Calculated properties

Within revPBE+D3, Li2CdGeS4 (space group Pmn21) is found to have a mean atomic volume of 20.3 Å^3/atom. In the lab, it shows a volume of 21.10 Å³/atom (296 K, diffraction).
C16 Zr2Ni was studied in r²SCAN, where its formation energy from the elements equals -0.30 eV per atom. In experiments on it, the formation enthalpy is -112 kJ/mol (powder, calorimetry).
Within revPBE+D3, LiOH (space group P4/nmm, no. 129) is found to have a formation energy from the elements of -1.56 eV per atom. In experiments on it, the formation enthalpy is -487.5 kJ/mol (298 K, reaction-solution calorimetry).
the cadmium chloride CdCl2 (space group R-3m, no. 166) was studied in HSE06, where its lattice parameter along the a axis equals 3.881 Å and its lattice constant c equals 19.630 Å. Experimentally, CdCl2 (R-3m) has a = 3.854 Å (CdCl2 type).
Within HSE06, CdP4 (space group P21/c) is found to have a calculated min. direct gap of 1.23 eV. Experiment gives it an optical gap of 1.0 eV (monoclinic, polycrystal, 300 K, optical absorption edge).
Within r2SCANh, 1T-FeI2 is found to have a calculated E_g of 2.32 eV.
Within PBE+D3, perovskite SmScO3 is found to have a formation energy from the elements of -3.59 eV per atom.
rock-salt KCl (space group Fm-3m, no. 225) was studied in optB88-vdW, where its elastic stiffness c33 equals 51.0 GPa, its elastic stiffness c44 equals 6.1 GPa and its elastic stiffness c66 equals 6.1 GPa. As measured, KCl (Fm-3m) has a C44 of 6.27 GPa (sylvite, single crystal, 298 K).
TiOCl (space group Pmmn, no. 59) was studied in r2SCAN+U+rVV10, where its bulk modulus B_0 equals 42 GPa. Experiment gives TiOCl (Pmmn) a bulk modulus of 31 GPa (orthorhombic layered oxyhalide, ambient-pressure phase, 300 K, synchrotron x-ray powder diffraction).
Within evGW0, BiO(IO3) (space group Pca21, no. 29) (after r2SCAN+rVV10 structural relaxation) is found to have a calculated min. direct gap of 4.25 eV.
o-SiP was studied in r²SCAN, where its cohesive energy (E_c) equals 4.22 eV per atom.
rock-salt SrSe (space group Fm-3m, no. 225) was studied in SCAN, where its zone-center TO phonon frequency equals 141 cm⁻¹. Experiment gives it a zone-centre TO phonon of 141 cm⁻¹.
Within RPBE, Sr(NO3)2 (space group Pa-3, no. 205) (remark: of the electrons alone, at long wavelengths) is found to have a refraction index of 1.53 and an optical birefringence of 0.000. As measured, it has a refractive index of 1.588 (single crystal, at 589 nm, 298 K).
Y2C electride (space group R-3m) was studied in r2SCANh, where its mean atomic volume equals 23.2 Å^3/atom. When Y2C (R-3m) is measured, the volume is 22.71 Å³/atom (diffraction).
Within PBE0, C15 HfZn2 (space group Fd-3m) is found to have a net spin moment of 0.32 Bohr magnetons per atom.
Within HSE06, monoclinic Cu2GeS3 (space group Cc, no. 9) (based on the r2SCAN crystal structure) is found to have a calculated min. direct gap of 1.20 eV. Measurements on it find a band gap of 1.65 eV (powder, 295 K, quantum-efficiency edge).